CuSn5O6 (P4mm) was studied in rev-vdW-DF2, where its density of states within about 0.4 eV of the Fermi level equals 0.141 states/eV per atom.
Within LDA, wurtzite BP (at 7.5 GPa) is found to have a volume of 11 Å³/atom. When BP (F-43m) at ambient pressure is measured, the volume is 11.68 Å³/atom (diffraction).
Within PBEsol, PrSc3B4O12 (R32, no. 155) is found to have a density of 3.871 g/cm³, a mean distance to the nearest neighbour of 1.535 Å, a lattice constant a of 9.803 Å, a lattice constant c of 7.901 Å and a mean distance from the Pr site to its 6 nearest neighbours of 2.430 Å.
A 2D form of GaSe was studied in r2SCAN, where its electron effective mass equals 0.17 m_e.
Within PBEsol, Ni4Bi3Sb (P-6m2, no. 187) (+3% uniaxial deformation along [1-100]) is found to have a volume of 19 Å³/atom.
Within TPSS, TaSiC2 (P63mc) (+4.5% uniaxial strain along [1-100], other dimensions held) is found to have a density of states within about 0.2 eV of the Fermi level of 0.353 states/eV per atom.
Within PBE+D3(BJ), Zr3S5Se (P3m1) is found to have an elastic constant C13 of 9.19 GPa, an elastic constant C33 of 46.64 GPa, an elastic constant C44 of 12.95 GPa and a Poisson's ratio (Hill average) of 0.215.
Within PBE, Mg2Sn2GeO8 (C2/m, no. 12) is found to have a formation energy of -1.9 eV/atom.
In2AlP2As (P3m1, no. 156) (constrained to the In2GaP2As lattice) was studied in HSE06, where its calculated band gap equals 1.4 eV.
Within PBEsol, MnCr2S4 (C2/m, no. 12) is found to have a magnetic moment of 0.2 μB/atom. As measured, MnCr2S4 (spinel, Fd-3m) has a saturation moment per atom of 0.186 μB (low temperature, canted Mn sublattice).
Within r2SCAN+rVV10, MgZnNBr (R3m, no. 160) (at 1.5 GPa) is found to have a hole mass (harmonic mean over directions) of 0.678 m_e.
Within PBE, Mg2Ni (I4/mcm, no. 140) (remark: doubtful) is found to have a density of states within about 0.2 eV of the Fermi level of 0.344 states/eV per atom.